DFT results

Crystal & Space group & Case & Theory & Remark & Ionization energy [eV] & experiment \\
\hline
trigonal BaCd$_2$Sb$_2$(11$\bar{2}$0) slab & P$\bar{3}$m1, trigonal & 4.9 Å film & PBE+D4 & - & 4.1 & - \\
monoclinic TlBS$_3$(010) slab & P2$_1$/c, monoclinic & 17.6 Å film & r2SCAN meta-GGA & - & 4.9 & - \\
TlSe-type TlInS2 & I4/mcm & (100) surface, 3.9 Å film & DFT (PBEsol) & - & 5.6 & - \\
cubic Ca$_2$OsH$_6$(111) slab & Fm$\bar{3}$m, cubic & 16.5 Å film & r2SCAN meta-GGA & - & 3.9 & - \\
monoclinic AsGaSe$_2$Te & Cm, monoclinic & atomically thin sheet, 1 layer & LAK & doubtful & 5.4 & - \\
trigonal MgHg$_2$S$_3$(11$\bar{2}$0) slab & P3m1, trigonal & 8.2 Å film & HSE06@PBE & - & 6.5 & - \\
In2SbAs & Cm & (010) surface, 13.4 Å film & r2SCAN meta-GGA & - & 4.9 & - \\
cubic ZnTe(110) slab & F$\bar{4}$3m, cubic & 6.4 Å film & DFT (PBE) & - & 5.0 & ionisation energy = 5.76 eV ((110) face) \\
B3 AlAs(110) slab & - & 16.2 Å film & r²SCAN+rVV10 & - & 5.6 & AlAs (F-43m): ionisation energy = 6 eV \\
monoclinic ordered WSe$_{1.5}$Te$_{0.5}$ & C2/m, monoclinic & atomically thin sheet, 1 layer & rev-vdW-DF2 & doubtful & 5.4 & - \\
In5P2As2Sb & Imm2 & (100) surface, 6.6 Å film & PBE+D3(BJ) & - & 4.9 & - \\
monoclinic MgSiO$_3$(100) slab & C2/m, monoclinic & 5.2 Å film & DFT (PBEsol) & - & 6.4 & - \\